Computed values

At the HSE06 level, YZrAs [P4/nmm] shows a V/N of 22.2 Å³/atom.
At the SOGGA level, TiPdGe [No. 189] shows a V/N of 15.1 Å³/atom. In experiments on it, the volume is 15.52 Å³/atom (293 K, diffraction).
At the SevenNet-0 (machine-learned potential) level, Ta2Mo3 [I4/mmm] shows a V/N of 16.8 Å³/atom.
At the PET-OMAD-S (machine-learned potential) level, YInSc<sub>2</sub>Te<sub>2</sub> [No. 99] shows a V/N of 25.4 Å³/atom.
At the mBEEF level, Pt<sub>3</sub>Au<sub>2</sub> [No. 164] ((11-20) biaxial strain, ε = +1%) shows a V/N of 15.7 Å³/atom.
At the PET-OMAD-S (machine-learned potential) level, TiHf<sub>2</sub>B<sub>6</sub> [No. 191] shows a V/N of 9.3 Å³/atom.
According to PET-MAD-S 1.6 (machine-learned potential), ZnCu<sub>5</sub> [No. 123] has a V/N of 11.8 Å³/atom.
According to LDA, La<sub>4</sub>Mg<sub>3</sub>Ga [No. 166] has a V/N of 27.5 Å³/atom.
According to HSE06, Ag2In2SeTe3 [C2] has a V/N of 32.7 Å³/atom.
According to r2SCAN+SOC, In<sub>3</sub>AlSb<sub>3</sub>As [No. 25] has a V/N of 31.7 Å³/atom.
At the HISS level, Y<sub>2</sub>C<sub>3</sub>N<sub>6</sub> [No. 12] shows a V/N of 12.6 Å³/atom.
According to r2SCAN+D3(BJ)-ATM, wurtzite CdS [P63mc] has a V/N of 25.1 Å³/atom. In experiments on it, the volume is 25.12 Å³/atom (diffraction).